We ran HSE06@PBE on matlockite-type SrFCl (P4/nmm) and found that its computed Eg is 7.3 eV.

We ran vdW-DF-cx on CrTaTe₄ (P2/m) (spins ferromagnetic) and found that its net magnetic moment μ is 0.4 Bohr magnetons per atom.

We ran DFT-PBEsol on FeCoB (Fmmm) (+0.8% biaxial strain in the (100) plane) and found that its net magnetic moment μ is 0.9 Bohr magnetons per atom.

We ran DFT-PBEsol on HfTaNi₂ (P4/mmm) and found that its atomic volume is 15 A^3/atom.

We ran PBE+D3(BJ) on BiSbTe3 (R3m) (+4.5% shear strain between [11-20] and [1-100]) and found that its average distance from each atom to its closest neighbor is 3.041 Å, its distance from antimony to the closest atom in its first coordination shell is 2.985 Å and its longest Sb–X distance (X = first-shell neighbor) is 3.179 Å.

We ran MACE-MPA-0+D3(BJ) (machine-learned potential) on Cd2Zn3S3Se2 (R3m) and found that its E_f is -0.7 eV per atom.

When V5B2Si (I4/mcm) (+2% biaxial strain in the (001) plane) is calculated with TPSS, the computed Eg is 0.0 eV.

We ran DFT-r2SCAN on a 2D slab of TiGePTe₂ (-1% biaxial strain in its plane) and found that its density of electronic states g(E) within roughly 0.2 eV on either side of the Fermi level is 0.390 states/eV per atom.

We ran DFT-PBE on ScAgF4 (R-3m) and found that its a-axis length is 3.788 Å, its c-axis lattice parameter is 19.84 Å, its density ρ is 4.623 g/cc and its average distance from each atom to its closest neighbor is 2.174 Å.

We ran DFT-PBE on V6Fe4Al2B (Fd-3m) and found that its E_f is -0.2 eV per atom.

When TiSiO4 (P-6m2) is calculated with MACE-MPA-0 (machine-learned potential) (remark: without LO-TO splitting), the ω_max(Γ) is 1155 1/cm.

We ran DFT-PBE on Al₄PAs₂Sb (Pm) (remark: without LO-TO splitting) and found that its ω_max(Γ) is 392 1/cm.

Measurements on TaSe2 (P63/mmc) find a plasma energy of 0.746 eV (along c, from the spectral weight below 2,000 cm⁻¹, by infrared reflectivity, on a single crystal) and a plasma energy of 0.746 eV (single crystal, along c, polarised reflectivity). We ran PBE+D3(BJ) on TaSe₂ (P6₃/mmc) and found that its density of electronic states g(E) within roughly 0.2 eV on either side of the Fermi level is 0.816 states/eV per atom, its free-carrier plasma energy averaged over all directions is 2.833 eV, its ħω_p,ab is 3.347 eV, its Drude ħω_p (c-axis component) is 1.296 eV, its ⟨ρλ⟩ (orientational average) is 17.34 10⁻¹⁶ Ω m² and its ρλ perpendicular to the c-axis is 12.39 10⁻¹⁶ Ω m².

When L12 LiAl₃ is calculated with DFT-PBE, the lowest ω_opt(Γ) (< 0 if imaginary) is 207.9 1/cm.

When AuGaO₂ (P4mm) is calculated with vdW-DF-C09, the atomic volume is 14 A^3/atom.

We ran DFT-r2SCAN on a 2D slab of ordered VSe₁.₅Te₀.₅ (+2.4% biaxial strain in its plane) and found that its computed Eg is 0.3 eV.

We ran DFT-r2SCAN on SnSi7 (P3m1) (+1.2% uniaxial strain along [0001]) and found that its computed Eg is 0.0 eV.

We ran DFT-PBE on hexagonal close-packed Re (+3% biaxial strain in the (11-20) plane, other dimensions held) and found that its average distance from each atom to its closest neighbor is 2.775 Å, its distance from rhenium to the closest atom in its first coordination shell is 2.775 Å and its longest Re–X distance (X = first-shell neighbor) is 2.837 Å.

We ran SCAN on SnGeSi2O8 (Pmmm) and found that its mh* (harmonic average over directions) is 1.438 mₑ.

As measured, unstrained ZnP4 (P41212) has a = 5.015, c = 14.54 Å. We ran DFT-PBEsol on ZnP4 (P41212) (-2.4% uniaxial strain along [100]) and found that its c-axis lattice parameter is 14.47 Å, its density ρ is 3.578 g/cc, its average distance from each atom to its closest neighbor is 2.238 Å, its distance from zinc to the closest atom in its first coordination shell is 2.484 Å, its longest Zn–X distance (X = first-shell neighbor) is 2.716 Å and its average Poisson strain is 0.730 %.

We ran DFT (LDA) on YScB₂N₄ (P2/m) and found that its density of electronic states g(E) within roughly 0.2 eV on either side of the Fermi level is 0.115 states/eV per atom.

We ran DFT (LDA) on TiTaCN (R3m) and found that its a-axis length is 3.049 Å, its c-axis lattice parameter is 14.98 Å, its density ρ is 10.52 g/cc, its average distance from each atom to its closest neighbor is 2.138 Å, its distance from carbon to the closest atom in its first coordination shell is 2.109 Å and its longest C–X distance (X = first-shell neighbor) is 2.160 Å.

We ran PET-MAD-S 1.6 (machine-learned potential) on tetragonal rutile SnO₂ (+1.2% shear strain between [100] and [001]) and found that its lowest ω_opt(Γ) (< 0 if imaginary) is 117.2 1/cm.

When Cd3HgS4 (P3m1) is calculated with DFT-PBEsol, the E_f is -0.5 eV per atom.

When ScMo₂Cr (P2/m) is calculated with DFT-PBEsol, the density ρ is 7.892 g/cc, the average distance from each atom to its closest neighbor is 2.646 Å, the a-axis length is 2.745 Å, the b-axis lattice constant is 4.311 Å, the c-axis lattice parameter is 5.215 Å and the angle between the a and c axes of the conventional cell is 99.93 deg.

We ran DFT-PBEsol on w-BN (+1% uniaxial strain along [0001]) and found that its strain energy per atom is 1.834 meV per atom and its uniaxial stress (tension positive) is 10.06 GPa.

When Zr₃NbC₄ (R3̄m) (+1% biaxial strain in the (0001) plane) is calculated with DFT-PBEsol, the relative change in the (0001) interplanar spacing is -0.601 %.

When Pb₂TiSnO₆ (Pmm2) (+1% biaxial strain in the (001) plane) is calculated with LAK, the computed Eg is 2.7 eV.

When NaLiGa2Se4 (C2221) (+0.5% uniaxial strain along [010]) is calculated with DFT-PBE, the average electron effective mass is 0.26 mₑ.

We ran DFT-PBEsol on TaMoRu₃Co₃ (P4mm) and found that its E_f is -0.1 eV per atom.

When InGa₂As₃ (P3m1) is calculated with DFT (LDA), the E_f is -0.3 eV per atom.

Experimentally, unstrained Sr2MnO4 (I4/mmm) has a volume of 12.80 Å³/atom (diffraction). We ran DFT-PBEsol on K2NiF4-type Sr₂MnO₄ (-2% uniaxial strain along [110]) and found that its atomic volume is 12 A^3/atom.